Calculated properties

According to MACE-MPA-0+D3(BJ) (machine-learned potential), ferroelectric lithium tantalate (space group R3c) has a V/N of 10.6 Å³/atom. In the lab, LiTaO3 (R3c) shows a volume of 10.57 Å³/atom (293 K, diffraction).
At the GGA-PBE level, a 2D slab of alpha-germanium selenide (2L) shows a VBM depth below vacuum of 4.51 eV. Experiment gives GeSe (orthorhombic (GeS-type, Pnma)) an ionisation energy of 5.47 eV (photoemission).
At the PET-OMat-S (machine-learned potential) level, VTi2N3 (space group I4/mmm) shows a V/N of 9.4 Å³/atom.
At the PET-OMat-S (machine-learned potential) level, ordered Ga0.375Al0.625As0.5Sb0.5 (space group P3m1) shows a formation energy of -0.23 eV/atom.
At the GGA-PBE level, a neutral vacancy on the Al sublattice in Al3Rh (space group Pm-3m) (32-atom simulation cell) shows a density of electronic states g(E) within roughly 0.4 eV on either side of the Fermi level of 0.294 states/eV per atom.
According to r²SCAN, a neutral vacancy on the Al sublattice in cubic Laves phase Al2Lu (24-atom simulation cell) has a mean outward NN displacement Δr around the defect of -0.050 Å and a largest displacement magnitude among host-lattice atoms of 0.051 Å.
According to GGA-PBE, a neutral O vacancy (site 1 of 6) in HfZr3O8 (space group Pmm2) (24-atom cell, from the pure elements) (remark: doubtful: it includes the strain energy of another functional's geometry) has a formation energy E_f of 5.57 eV.
According to GGA-PBE, a neutral In-on-Ga antisite in InGaO3 (space group R32) (40-atom cell) has a mean outward NN displacement Δr around the defect of 0.114 Å and a largest displacement magnitude among host-lattice atoms of 0.155 Å.